First-principles data

Ti3CrC4 [P63/mmc] / DFT (PBEsol) / G: 202 GPa / modulus of elasticity: 493 GPa
HfFeSi2 (hafnium iron silicide) [Pbam, no. 55], (010) surface / r2SCAN meta-GGA / work function φ: 4.09 eV
Cu2Ti3O8 [C2/m] / r²SCAN+U / largest atomic magnetic moment: 0.71 μB / μ_0M: 0.00 T / FM stabilisation energy against the most favourable competing order: -5 meV per magnetic atom
Co3Cu5In16 intermetallic [P4/mmm, no. 123] / r2SCAN meta-GGA / average volume per atom: 20.3 Å³/atom
BaCuSbSr2Te2 [P63/mmc, no. 194] / DD-r²SCANH with spin-orbit coupling / theoretical band-gap energy: 1.04 eV
Ta3N5 [Cmcm], (100) surface / r2SCAN meta-GGA / specific surface energy: 1.44 J m⁻²
Ba2H4O (10-2) [P21/m, no. 11] / r²SCAN+rVV10 / specific surface energy: 0.56 J m⁻²
Gd2O3 (gadolinium oxide) [R-3m, no. 166] / HSE06 hybrid DFT / theoretical minimum direct band gap: 5.11 eV; vs observed: Gd2O3 (C2/m): optical gap 5.1 eV (roughly, at an unstated temperature, by electron energy-loss spectroscopy, on a thinned polycrystal)